compound  symmetry  measured  method  calculated band gap [eV]
NbSb  P2_13, cubic  -  r²SCAN  0.00
Sc2Pt4SnSi  Amm2, orthorhombic  -  r²SCAN  0.00
Cu2ScO4  I4_1/a, tetragonal  -  HSE06  1.76
CdZnSn2As4  I-4  -  GW (G0W0@HSE06)  0.57
LiVCoAl  F-43m, cubic  -  HSE06  0.96
Pb3Mn2PaO9  P-3m1, trigonal  -  HSE06  0.55
ScInS3  P2_1/m, monoclinic  -  HSE06  2.75
CuAu3Te2  R-3m, rhombohedral  -  HSE06  1.47
La2Y2S3  C2/m, monoclinic  -  HSE06  0.00
Zr8Co2Pd  C2/m, monoclinic  -  r²SCAN  0.00
Rb2TiBr4F2  I4/mmm, tetragonal  -  HSE06  2.70
V2Te2O9  P21/c  V2Te2O9 (Fdd2): band gap = 2.0 eV (single crystal, absorption edge)  HSE06  3.23
CoAmO3  C2/m, monoclinic  -  HSE06  2.45
Ta3WMo2  P4/mmm  -  r²SCAN  0.00
Mg2Pd8Sb  C2/m, monoclinic  -  r²SCAN  0.00
K2AgNbO4  I-4, tetragonal  -  HSE06  3.53
CaLaAgSe3  P2_1/m, monoclinic  -  r²SCAN+rVV10  1.15
MoCrSi4  C2/m  -  HSE06  0.00
HfNbSnC  P6_3mc, hexagonal  -  r²SCAN  0.00
Ag3RhF6  C2/m  -  HSE06  2.68
Cr4GeS8  F-43m  -  HSE06  0.84
YBO3  Ama2, orthorhombic  -  HSE06  6.36
LiCrSi2O6 pyroxene  C2/c, monoclinic  -  HSE06  5.31
MgIrF6  R-3  -  HSE06  2.11